Calculated properties

crystal & space group & system & theory & volume per atom [Å³/atom] & experiment \\
\hline
caesium iodide & P6_3/mmc, hexagonal & - & DFT (r2SCAN) & 59.0 & CsI (Pm-3m): volume = 47.62 Å³/atom (diffraction) \\
Mo2Ti2V & R-3m, rhombohedral & - & DFT (r2SCAN) & 15.4 & - \\
Ca3S2Te & P-3m1 & -0.75% biaxial strain in the (0001) plane & PET-OMat-S (machine-learned potential) & 26.0 & - \\
BCa2HN2 & R-3m, rhombohedral & - & DFT (PBEsol) & 15.2 & BCa2HN2 (Pnma): volume = 14.04 Å³/atom (diffraction) \\
AgCu8 & I4/mmm, tetragonal & - & DFT (r2SCAN) & 12.1 & - \\
BiBr6CsSr & P312, trigonal & -1.6% isotropic strain within the (11-20) plane & DFT (r2SCAN) & 44.6 & - \\
Mg3CdSe4 & R-3m & - & DFT (PBEsol) & 20.8 & - \\
CuTa2V & P4_2/mmc, tetragonal & - & DFT (PBEsol) & 15.2 & - \\
Au6MgPd & I4/mmm, tetragonal & - & DFT (r2SCAN) & 17.1 & - \\
BaLi2SeSiTe3 & Cm, monoclinic & - & vdW-DF2 & 32.6 & - \\
Mg3ZnTe4 & Pmm2 & - & WC & 32.1 & - \\
AuC2SV4 & P-6m2, hexagonal & - & r2SCAN+D3(BJ) & 11.6 & - \\
PSYZn & R-3m, rhombohedral & - & rVV10 & 22.3 & - \\
Y2NBi & P4/nmm & - & rMS-RPBEl & 23.6 & - \\
HfZrSnN & P-6m2 & - & r2SCAN-L & 17.0 & - \\
Br2ILi & P6_3/mmc, hexagonal & - & DFT (r2SCAN) & 31.5 & - \\